Computed values

YAlCO (#186); HISS; computed widest gap in the density of states around E_F: 2.598 eV; computed electronic gap between occupied and empty levels: 2.598 eV
Hf2Ti3CN4 (#107); r2SCAN; mean density of states in a window of roughly ±0.2 eV centred on E_F: 0.372 states/eV per atom
(11-20)-oriented NiAs-type PdTe surface, 10.4 Å thick film; HSE12s (remark: doubtful: it includes the strain energy of another functional's geometry); surface formation energy: 0.48 J/m²
Li2ReO3 (#167), vanadium-on-Re substitution, sublattice concentration 1/8; r2SCAN+rVV10; mean density of states in a window of roughly ±0.4 eV centred on E_F: 0.180 states/eV per atom; degree of spin polarisation around E_F: 72.56 %; total spin magnetic moment of the cell: 21.98 Bohr magnetons; largest atomic spin magnetic moment: 1.745 Bohr magnetons
(100)-oriented LuCo2Ge2 surface (#139), 7.7 Å thick film; HSE06; work function Φ: 4.22 eV
antiperovskite Mn4N (Pm-3m); PBEsol+DMFT; computed energy band gap: 0.00 eV
(11-20)-oriented ZrTa3Al2C2 surface (#156), 6.2 Å thick film; HSE06 (remark: doubtful: it includes the strain energy of another functional's geometry); surface formation energy: 2.76 J/m²
(100)-oriented HfTi2Ga2 surface (#127), 10.8 Å thick film; PBEsol; surface formation energy: 2.26 J/m²
KNa4I5 (#71), point defect Sr_K, sublattice concentration 1/5; HSE06 (remark: doubtful); substitution energy: 1.18 eV
WSi2C3, thin film exposing the (010) face, approximately 14 Å thick, indexed in the unit cell of the ordered structure; PBEsol; computed energy band gap: 0.00 eV
SbAsO3 (#14), freestanding sheet, 1-layer; MACE-MPA-0+D3(BJ) (machine-learned potential); cleavage energy E_cl: 0.53 J/m²
CdZnSe2 (#160); HSE06; computed energy band gap: 1.69 eV [observed: CdZnSe2 (alloy, F-43m): band gap = 2.1 eV (experimental value quoted from Adachi's 2009 compilation)]
SiO2 (#1), neutral point defect B_i, 24-atom supercell; HISS; computed widest gap in the density of states around E_F: 3.743 eV; computed electronic gap between occupied and empty levels: 3.505 eV; total spin magnetic moment of the cell: 1 Bohr magnetons; largest atomic spin magnetic moment: 0.172 Bohr magnetons [observed: undoped SiO2 (phase not stated): band gap = 9.0 eV (300 K)]
CuInGe2O6 (#146), point defect Cd_Cu, sublattice concentration 1/4; BLYP; mean density of states in a window of roughly ±0.4 eV centred on E_F: 0.094 states/eV per atom
Mg4NiCu2 (#166); PBEsol; mean atomic volume: 16.4 Å3/atom
CaY2Cu2Al7 (C2/m), neutral Al vacancy (7-fold site), 36-atom cell, from the pure elements; r2SCAN; formation energy: 2.21 eV